1. GdSi (gadolinium monosilicide) (Pnma, orthorhombic): HSE06+D3 μ_spin(Gd) 7.19 μB
2. matlockite-type bismuth oxychloride, structure relaxed with r2SCAN+rVV10: HSE06 calculated band gap 3.6 eV [expt.: optical gap = 3.36 eV (at an unstated temperature, by diffuse reflectance, on a powder of 21 nm crystallites)]
3. double perovskite cesium sodium iron chloride: r2SCAN+rVV10 (remark: the highest polar mode's) ω_TO(Γ) 255 cm⁻¹
4. MoOCl2 (molybdenum oxydichloride) (C2/m, monoclinic): B3LYP (remark: it relaxed far from the starting structure) formation enthalpy -1.4 eV/atom [expt.: formation enthalpy = -126 kcal/mol, or -1.37 eV/atom (298 K)]